DFT results

tetragonal LiCaSb (space group P4/nmm, tetragonal), +2% biaxial strain parallel to (001) / WC / atomic volume: 25.0 Å³ per atom
orthorhombic CoNiGeSi (space group Pmc21, orthorhombic), -4.5% strain along the [100] axis, no transverse cell relaxation / PBEsol (remark: doubtful) / E(ε) − E(0): 17.14 meV per atom
L12 AuCu3 (space group Pm-3m, cubic) / AM05 (remark: without LO-TO splitting) / highest optical phonon frequency at Γ: 258 cm-1
hexagonal diamond Si (space group P63/mmc) / PET-MAD-S 1.6 (machine-learned potential) / atomic volume: 20.2 Å³ per atom; vs experimental value: Si (Fd-3m): volume 20.02 Å³/atom (298 K, diffraction)
cubic TiNi2Au (space group Fm-3m, cubic) / MACE-MPA-0 (machine-learned potential) (remark: doubtful: the cell is unstable against strain in DFT) / elastic tensor component C11: 145.0 GPa / elastic tensor component C12: 178.5 GPa / elastic tensor component C44: 66.84 GPa
CsCl-type BeCo / r2SCAN / magnetic moment per atom: 0.21 μB/atom
Sr3MgCoO6 (space group R-3c), spins ferromagnetic / PBEsol+U / largest single-site spin moment (m_max): 3.331 Bohr magnetons
orthorhombic Re3Fe3Pt2 (space group Amm2, orthorhombic), [001] axis strained uniaxially by -1.5% / PBE / average DOS within approximately ±0.2 eV of the Fermi level: 0.820 states/eV per atom / DOS spin polarization near EF: 27.46 % / largest single-site spin moment (m_max): 1.952 Bohr magnetons